Calculated properties

ordered Mg₀.₅Hg₀.₅I in P6₃/mmc
functional: WC
remark: doubtful: it includes the strain energy of another functional's geometry
E_f: -0.86 eV/atom

ordered TaW₀.₅Mo₀.₅ in P4/mmm
functional: OFR2
density of states within about 0.4 eV of the Fermi energy: 0.759 states/eV per atom

tetragonal perovskite barium metaplumbate, (100) biaxial strain, ε = +1%
functional: MACE-MPA-0 (machine-learned potential)
lowest zone-centre optic mode frequency (negative when imaginary): -46.77 cm-1

MgSc₂SiO₆ in R-3
functional: GGA-PBEsol
cell volume per atom: 9.8 Å³/atom

Sc₂ZnAl in P4/mmm, (110) biaxial strain, ε = +3%
functional: HSE06 hybrid DFT
lowest zone-centre optic mode frequency (negative when imaginary): 139.8 cm-1

SrPbHgO₂ICl in Cm
functional: mBJ
CBM effective mass: 1.43 m0

C49-titanium disilicide, (100) biaxial strain, ε = -2%
functional: SevenNet-0 (machine-learned potential)
cell volume per atom: 14.1 Å³/atom
observed: unstrained TiSi2 (Fddd): volume 14.14 Å³/atom (diffraction)

Sr₃Mg₂CoO₆ in C2
functional: MACE-MPA-0 (machine-learned potential)
incompressibility: 82 GPa

Fr₂LuAgBr₆ in Fm-3m
functional: B1WC
theoretical lowest direct bandgap: 4.425 eV

silicon monosulfide in Cmc2₁, (010) in-plane biaxial strain of +3%, no out-of-plane cell relaxation
functional: DFT-LDA
remark: doubtful: the cell's symmetry or starting geometry may have kept it from a lower structure; without LO-TO splitting
ω_max(Γ): 567 cm-1

ordered Mg₀.₂₅Zn₀.₇₅Se in P-43m
functional: MACE-MPA-0+D3(BJ) (machine-learned potential)
incompressibility: 60 GPa

LuZrPd2Sb2 in P-3m1, on the lattice of LaZrPd2Sb2
functional: GGA-PBEsol
avg. NN distance rNN: 2.809 Å
average Lu-site bond length (14 nearest neighbors): 3.387 Å

RbO in Immm, on the lattice of CsO
functional: HSE06@PBE
theoretical lowest direct bandgap: 3.236 eV

ZrNiCu₄ in F-43m
functional: PET-OMat-S (machine-learned potential)
remark: without LO-TO splitting
ω_max(Γ): 357 cm-1

MgCu5 in P6/mmm
functional: r2SCAN meta-GGA
ρ0 × λ (∥ c): 7.906 10⁻¹⁶ Ω m²

LaBiRuAlO₆ in R3, pressure: 3 GPa
functional: r2SCAN meta-GGA
cell volume per atom: 11.5 Å³/atom